GGA-PBE run on FeCo3PtNi3 (P4mm), under uniaxial strain of +1% in the [001] direction finished: volume per atom = 11.7 Å^3/atom
GGA-PBEsol run on PtCu5 (Cmmm), under uniaxial strain of +2% in the [001] direction finished: volume per atom = 12.2 Å^3/atom
PBE+U run on Sr3VO4F (I4/mcm) finished: enthalpy of formation = -3.09 eV/atom
PET-MAD-S 1.6 (machine-learned potential) run on rutile TiO2 (P42/mnm), at 4.5 GPa finished: volume per atom = 10.2 Å^3/atom; vs observed: TiO2 (P42/mnm) at ambient pressure: volume 10.39 Å³/atom (diffraction)
RPBE run on PtPdSi2 (Pmn2_1), +2.25% shear, axes [001] and [100] finished: calculated band gap = 0.00 eV
GGA-PBE run on TbCo2Sn2 (P4/nmm) finished: enthalpy of formation = -0.28 eV/atom
GGA-PBEsol run on ZrAsBr, sheet, -1.2% uniaxial strain in its plane, at right angles to a shortest lattice vector (remark: doubtful) finished: ionization potential (IP) = 5.10 eV
optB86b-vdW run on CsRb (P4/mmm), -1.2% biaxial strain in the (001) plane finished: volume per atom = 93.0 Å^3/atom